Li2TeBr4I2 [I4/m] was studied in MACE-MPA-0 (machine-learned potential), where its mean atomic volume equals 38 Å^3/atom.

Within r2SCAN, NaHS [I4/m] ((001) biaxial strain, ε∥ = +2.4%, ε⊥ = 0) is found to have a total energy per atom referenced to zero strain of 2.408 meV atom⁻¹ and an average in-plane normal stress (+ tensile, − compressive) of 0.835 GPa.

Within r2SCAN, CdZn3S2Se2 [Amm2] (on the lattice of MgZn3S2Se2) is found to have a low-frequency dielectric constant of 9.

Within r2SCAN+SOC, RuZr2Si2 [Immm] is found to have a calculated energy gap of 0.0 eV.

Within rev-vdW-DF2, orthorhombic SiS2 (uniaxial [100] strain of -1%) is found to have a lowest optical-branch frequency at the BZ center (negative for an imaginary mode) of 86.26 cm^-1.

ScYN2 [P3m1] was studied in r2SCAN, where its mean atomic volume equals 13 Å^3/atom.

ordered Mg0.4Cd0.2Hg0.2Zn0.2Se [Cm] was studied in PBEsol (remark: without LO-TO splitting), where its highest Γ-point phonon frequency equals 293 cm^-1.

Within LAK, Fe2BaC2 [I4/mmm] (remark: doubtful: it includes the strain energy of another functional's geometry) is found to have a formation energy per atom of 0.4 eV per atom.

As measured, CuBr (F-43m) at ambient pressure has a volume of 23.09 Å³/atom (diffraction). gamma-CuBr (at 0.5 GPa) was studied in MACE-MPA-0+D3(BJ) (machine-learned potential), where its mean atomic volume equals 22 Å^3/atom.

Within BEEF-vdW, Y3InN [Pm-3m] (+0.75% biaxial strain in the (001) plane) is found to have a calculated energy gap of 0.0 eV.

Within HISS+SOC, Ti2Hf2N4SO [Amm2] is found to have a mean atomic volume of 17 Å^3/atom.

Ta2O5 [Pmmn] ((100) biaxial strain, ε∥ = +1.6%, ε⊥ = 0) was studied in PET-OMAD-S (machine-learned potential) (remark: doubtful), where its total energy per atom referenced to zero strain equals 10.36 meV atom⁻¹ and its average in-plane normal stress (+ tensile, − compressive) equals 6.926 GPa.

Al4N3P [P-43m] was studied in MS0, where its calculated energy gap equals 0.0 eV.

Fr6H2BrCl3 [Cm] (+1.5% equibiaxial strain in (100)) was studied in r2SCAN, where its lowest optical-branch frequency at the BZ center (negative for an imaginary mode) equals 20.69 cm^-1, its one-third of the trace of the high-frequency dielectric tensor equals 2.604 and its long-wavelength refractive index n∞ averaged over polarisation directions equals 1.614.

Within HSE06, HfSi2GeO8 [Cmm2] is found to have a calculated lowest direct bandgap of 4.647 eV.

As measured, WO3 (monoclinic, P21/c) has a = 7.297, b = 7.528, c = 7.68 Å (powder, P21/n setting, XRD Rietveld refinement, on the paper's own axes). As measured, unstrained WO3 (P21/c) has a density of 7.16 g/cm³ (specific gravity). γ-WO3 (uniaxial [100] strain of -2%) was studied in r2SCAN, where its lattice parameter along the a axis equals 7.342 Å, its b-axis length equals 7.442 Å, its lattice constant c equals 10.78 Å, its mass density equals 7.273 g/cm³, its average nearest-neighbor distance ⟨dNN⟩ equals 1.790 Å and its shortest center-to-vertex distance in the W coordination polyhedron equals 1.750 Å.